Within LAK, Zr3IrCoNiAl3 (space group P-6) is found to have a calculated E_g of 0.00 eV.

hexagonal ordered TiP₀.₅Sb₀.₅ (space group P6₃/mmc, No. 194) (+2% strain along [112̄0], no Poisson relaxation) was studied in DFT-r2SCAN, where its DOS within ~0.2 eV of E_F equals 0.378 states/eV per atom, its energy relative to the unstrained structure equals 3.960 meV per atom and its axial stress under uniaxial loading (tensile positive) equals 3.720 GPa.

Within HSE06+D3, tetragonal Cl6 I1 P1 (space group P4̄2₁m, No. 113) (P = 4 GPa) is found to have a strong-absorption edge at α = 10 × 10⁴ cm⁻¹ of 4.266 eV, a power reflection coefficient at 589 nm of 11.45 %, a refractive index at 589 nm of 2.023, an extinction coefficient κ (λ = 589 nm) of 0.000, a refractive index at 193 nm of 1.557 and an extinction coefficient κ (λ = 193 nm) of 0.538.

Within mBEEF, orthorhombic O1 Si1 Sr3 (space group Pnma, No. 62) (sheared by +0.75% between the [100] and [010] axes) is found to have a calculated minimum vertical band gap of 0.818 eV. In experiments on unstrained O1 Si1 Sr3 (Pnma), the band gap is 0.84 eV (powder, diffuse reflectance).

Within PET-OMat-S+D3(BJ) (machine-learned potential), monoclinic ordered In₀.₆Al₀.₄P₀.₂Sb₀.₈ (space group Cm, No. 8) (remark: without LO-TO splitting) is found to have an ω_max(Γ) of 398 1/cm.

Within MS2, Ge4SiC (space group P3m1) (-3% biaxial strain in the (0001) plane) is found to have a DOS within ~0.2 eV of E_F of 0.151 states/eV per atom.

Within DFT-HSE06, trigonal Cs1 Sb2 Tl1 Zn2 (space group P3̄m1, No. 164) is found to have a calculated E_g of 0.53 eV.

Within DFT-HSE06, trigonal La3 Lu1 O9 Sc2 (space group P3m1, No. 156) (-2% equibiaxial strain in (0001)) is found to have an effective mass of electrons of 1.55 m₀.